Calculated properties

compound  space group  system  functional  remark  highest optical phonon frequency at Γ [cm-1]  experiment
AgZnSrBa  No. 216  -  GGA-PBEsol  without LO-TO splitting  105  -
Al2GaBAs4  No. 156  -  GFN1-xTB (tight binding)  without LO-TO splitting  574  -
V2NbTa3N6  No. 174  -  PET-OMAD-S (machine-learned potential)  without LO-TO splitting  696  -
Pt4MoW  No. 123  -  HSE  without LO-TO splitting  242  -
SrTl2O2  R-3m  -  PET-OMAD-S+D3(BJ) (machine-learned potential)  without LO-TO splitting  426  -
ScGaRb2O4  No. 10  -  GGA-PBEsol  without LO-TO splitting  540  -
ReWTa2P4  No. 187  -  SevenNet-l3i5 (machine-learned potential)  without LO-TO splitting  428  -
potassium aluminum molybdate  No. 164  -  GGA-PBEsol  without LO-TO splitting  997  highest zone-centre phonon = 1003 cm⁻¹ (powder, 295 K, Raman spectroscopy)
WC-type molybdenum monocarbide  -  -  LDA  without LO-TO splitting  626  -
AuTa  No. 129  -  GGA-PBEsol  without LO-TO splitting  183  -
Na2GeN2  No. 139  -  GGA-PBEsol  without LO-TO splitting  956  -
Hf4SiC2As  No. 187  -  PET-OMat-S (machine-learned potential)  without LO-TO splitting  551  -
SnGe2SiO8  No. 12  -  r²SCAN  without LO-TO splitting  850  -
Na2KPO4  I-42m  -  r²SCAN  without LO-TO splitting  1003  -
ZnAgCaSi2  No. 119  +3% biaxial strain in the (001) plane, other dimensions held  GGA-PBEsol  without LO-TO splitting  430  -
HgCaBr2  No. 166  -  WC  without LO-TO splitting  264  -
AlAg4  No. 71  on the lattice of Mg4Al  GGA-PBEsol  without LO-TO splitting  65  -
InBNAs  No. 38  -  PET-OMat-S+D3(BJ) (machine-learned potential)  without LO-TO splitting  1371  -
PtHfO4  No. 109  -  r²SCAN  without LO-TO splitting  784  -
In3AlAs4  R3m  -  r²SCAN  without LO-TO splitting  358  -
Lu3HfPd4  Cm  -  HSE  without LO-TO splitting  156  -
KRb4H5  No. 166  -  r²SCAN  without LO-TO splitting  756  -
Sc3C2  P-3m1  -  rev-vdW-DF2  without LO-TO splitting  589  -
Al3VZr2  No. 166  +2.4% uniaxial strain along [0001], other dimensions held  GGA-PBEsol  without LO-TO splitting  460  -